Calculated properties

When monoclinic MoReS4 in Pm (-0.5% uniaxial strain along [100]) is calculated with PBE+D3(BJ), the density of states within about 0.2 eV of the Fermi energy is 0.467 states/eV per atom, the ΔE vs. the undeformed cell is 0.227 meV/atom and the tension-positive uniaxial stress is -0.729 GPa.
When rhombohedral Mo2CoNiSi2 in R-3m is calculated with LDA, the formation enthalpy is 0.0 eV per atom.
We ran SevenNet-0 (machine-learned potential) on rhombohedral LiScF4 in R-3m and found that its formation enthalpy is -3.5 eV per atom.
We ran PBE+D3(BJ) on trigonal RuSe2 in P-3m1 and found that its density of states within about 0.2 eV of the Fermi energy is 1.232 states/eV per atom, its avg. Fermi velocity vF is 2.939 10⁵ m/s, its modulus of rigidity (Hill average) is 18.87 GPa, its E_VRH is 51.96 GPa and its E − E_pyrite is 321.0 meV/atom.
We ran GGA-PBEsol on rhombohedral ordered InP0.5Sb0.5 in R3m and found that its cell volume per atom is 30 Å3/atom.
We ran GGA-PBE on orthorhombic Tb2MnCrC4 in Pmmn and found that its unit cell dimension a is 3.428 Å, its cell length b is 9.579 Å and its c is 5.889 Å.
We ran PBE0+D4 on orthorhombic CsCu2Br3 in Cmcm and found that its calculated band gap is 4.1 eV. In the lab, it shows an optical gap of 3.89 eV (powder, photoluminescence excitation peak at room temperature).
When Li2PdO2 in Immm (+2% biaxial strain in the (100) plane) is calculated with RPBE, the cell volume per atom is 11 Å3/atom. Measurements on unstrained Li2PdO2 (Immm) find a volume of 10.41 Å³/atom (diffraction).
When cubic WO3 in Pm-3m (-2% uniaxial strain along [110]) is calculated with r²SCAN, the harmonic mean of the directional hole effective masses is 1.644 m_0, the ΔE vs. the undeformed cell is 4.358 meV/atom and the tension-positive uniaxial stress is -4.851 GPa.
We ran LDA on a sheet of Ge2SeTe (-1% uniaxial strain in its plane, at right angles to a shortest lattice vector) and found that its CBM depth below vacuum is 3.8 eV.
We ran GGA-PBEsol on cubic Ca3Ru2 in P4_132 and found that its cell volume per atom is 21 Å3/atom.
We ran GGA-PBE on rhombohedral ZrMoN2 in R-3m (on the lattice of ZrTiN2) and found that its density of states within about 0.2 eV of the Fermi energy is 0.498 states/eV per atom and its avg. Fermi velocity vF is 5.286 10⁵ m/s.